At the revTPSS level, CsTmCdTe<sub>3</sub> (space group Cmcm) shows a formation energy of -1.1 eV/atom.

According to rev-vdW-DF2, sphene (CaTiSiO<sub>5</sub>) (space group C2/c) has a formation energy of -3.2 eV/atom. Experiment gives CaTiSiO5 (P21/c) a formation enthalpy of -2601.4 kJ/mol, or -3.3702 eV/atom (298.15 K).

According to vdW-DF2, K<sub>2</sub>CuIn<sub>3</sub>Se<sub>6</sub> (space group C2/c) has a formation energy of -0.8 eV/atom.

According to GGA-PBE, RbAg2SbS4 (space group P3221) has a formation energy of -0.4 eV/atom.

According to AM05, MgCu2-type NdPt<sub>2</sub> has a formation energy of -1.0 eV/atom. When it is measured, the formation enthalpy is -293.8 kJ/mol (powder, direct synthesis calorimetry).

At the r2SCAN+rVV10 level, rutile MgF<sub>2</sub> (space group P4<sub>2</sub>/mnm) shows a formation energy of -3.9 eV/atom. In experiments on it, the formation enthalpy is -263.5 kcal/mol, or -3.809 eV/atom (single crystal, 298 K).

At the r2SCAN+rVV10 level, UN (space group Fm-3m) shows a formation energy of -1.6 eV/atom. In experiments on it, the formation enthalpy is -294.6 kJ/mol (298 K).

At the vdW-DF-cx level, chalcopyrite CdGeAs<sub>2</sub> shows a formation energy of 0.0 eV/atom. Measurements on CdGeAs2 (I-42d) find a formation enthalpy of -64.8 kJ/mol, or -0.168 eV/atom.